Computed values

| formula | space group | case | functional | remark | result | measured |
|---|---|---|---|---|---|---|
| Mg4Na2Cs2As3P | I4mm, #107 | at 2 gigapascals | PBEsol | doubtful | mean electronic relative permittivity 7.502; long-wavelength refractive index (mean over directions) 2.739 | - |
| Y2La2O4TeSe | Amm2, #38 | ε_biax = +2% in the (001) plane, all other strains zero | r2SCAN | without LO-TO splitting | top optical phonon 553 cm⁻¹ | - |
| GaCdAsS | R3m, #160 | (0001) in-plane biaxial strain of -2% | PET-OMAD-S+D3(BJ) (machine-learned potential) | - | volume 22 Å³ per atom | - |
| K2SiN2 | I4/mmm | - | PBEsol | doubtful | mean electronic relative permittivity 3.484; long-wavelength refractive index (mean over directions) 1.867 | - |
| Hg3CdZnSTe4 | Cm, #8 | - | BLYP | - | energy of mixing from Cd2Hg3STe4 and Zn2Hg3STe4 in the Cm structure 1.759 meV/atom | - |
| CsFrAt2 | P4/mmm, #123 | (001) in-plane biaxial strain of -1.6% | PBEsol | - | volume 49 Å³ per atom | - |
| Sn2Sc6SiTe3 | C2/m, #12 | at 2 gigapascals | PET-OMAD-S (machine-learned potential) | without LO-TO splitting | top optical phonon 327 cm⁻¹ | - |
| RbPtO6Cl | P312 | +0.5% uniaxial strain along [0001] | PBEsol | - | lowest optical phonon at the zone centre (negative if imaginary) 63.63 cm⁻¹; mean electronic relative permittivity 4.970; long-wavelength refractive index (mean over directions) 2.229; birefringence (extraordinary less ordinary index) -0.849 | - |
| KFrBr2 | R-3m, #166 | - | TPSS | - | volume 46 Å³ per atom | - |
| Al2BiLaO6 | Imm2, #44 | - | r2SCAN | - | static permittivity 54 | - |
| GaNaAs | C2/m, #12 | (001) in-plane biaxial strain of -3% | HSE06 | - | calculated smallest direct gap 1.208 eV; energy relative to the unstrained cell 10.86 meV/atom; mean in-plane stress, positive in tension -2.594 GPa | - |
| delafossite AlAgO2 | R-3m, #166 | at 12 gigapascals | PET-OMAD-S (machine-learned potential) | - | volume 10 Å³ per atom | AlAgO2 (P63/mmc) at ambient pressure: volume 11.09 Å³/atom (diffraction) |
| CaBaLi2As2 | P-3m1, #164 | - | vdW-DF3-opt2 | - | lowest optical phonon at the zone centre (negative if imaginary) 74.58 cm⁻¹ | - |
| MoSi2-type PdTi2 | I4/mmm, #139 | (110) in-plane biaxial strain of -1.5% | PET-MAD-S 1.6 (machine-learned potential) | - | energy relative to the unstrained cell 5.093 meV/atom; mean in-plane stress, positive in tension -3.518 GPa | - |
| Zr2Hf2SeS4Te3 | Pm, #6 | - | HSE06+D3(BJ) | - | density of states within about 0.4 eV of the Fermi level 0.115 states/eV per atom | - |
| NbSrO3 | R-3c, #167 | - | PBEsol | - | density of states within about 0.4 eV of the Fermi level 0.253 states/eV per atom | - |
| Zn3S2Te | I-4m2 | -1% uniaxial strain along [001] | LDA | - | calculated band gap 1.0 eV | - |
| InCu2 | P4/nmm, #129 | - | PET-OMat-S (machine-learned potential) | - | energy of formation 0.0 eV per atom | InCu2 (η, P63/mmc): formation enthalpy -24 kJ/mol, or -0.0829 eV/atom |
| Bi2Ga2Cs2O | C2/m, #12 | - | revPBE0 | - | calculated band gap 1.3 eV | - |
| AlCu6Zr | P4/mmm, #123 | - | MACE-MPA-0 (machine-learned potential) | - | lowest optical phonon at the zone centre (negative if imaginary) 67.68 cm⁻¹ | - |
| TaNi6Cu | P-6m2 | - | PET-OMat-S (machine-learned potential) | - | elastic constant C44 65.07 GPa; Poisson's ratio (Hill average) 0.330; longitudinal speed of sound in a polycrystal 5.335 km/s; transverse speed of sound in a polycrystal 2.687 km/s; elastic Debye temperature 395.6 K | - |
| PtCo5 | Cmmm, #65 | - | HSE06 | doubtful: the run may have ended in a false, metastable or unconverged electronic or spin state; without LO-TO splitting | top optical phonon 367 cm⁻¹ | - |
| VZrTa10 | C2/m, #12 | - | r2SCAN | - | bulk modulus 184 GPa | - |
| RhW2 | Fd-3m, #227 | constrained to the Cr2Rh lattice | HSE06 | - | lowest optical phonon at the zone centre (negative if imaginary) -26.87 cm⁻¹ | - |
| ordered Sn0.5Si0.5O2 | I-4, #82 | at 7.5 gigapascals | PBEsol | without LO-TO splitting | top optical phonon 928 cm⁻¹ | - |
| BaCaMo4O8 | Amm2 | +3.6% uniaxial strain along [001], other dimensions held | PET-OMat-S (machine-learned potential) | doubtful: it relaxed to a cell whose proportions differ from the given one's by over 8%; without LO-TO splitting | top optical phonon 557 cm⁻¹ | - |
| SnCdAg2S2Se2 | Fmm2, #42 | - | r²SCAN-L | - | energy of formation -0.4 eV per atom | - |
| Ta3In | P4/mmm | - | SOGGA | - | lowest optical phonon at the zone centre (negative if imaginary) 114.0 cm⁻¹ | - |
| Mg2Si2AsP3 | C2, #5 | - | PET-OMAD-S (machine-learned potential) | - | volume 21 Å³ per atom | - |
| InSiTe3 | P-31m | +0.8% biaxial strain in the (0001) plane | r²SCAN+D3(BJ) | - | lowest optical phonon at the zone centre (negative if imaginary) 37.25 cm⁻¹ | - |
| V2Nb2TaN5 | P3m1, #156 | - | PBEsol | doubtful | resistivity from phonons at 300 K (in the basal plane) 27.61 μΩ cm; resistivity from phonons at 300 K (along c) 49.17 μΩ cm; electron-phonon coupling constant λ 0.092; electrons' mean free path at 300 K 24.31 nm | - |
| La4Sb3As | Pm-3m | - | LDA (VWN) | doubtful: it includes the strain energy of another functional's geometry | energy of mixing from LaSb and LaAs in the Fm-3m structure 33.57 meV/atom | - |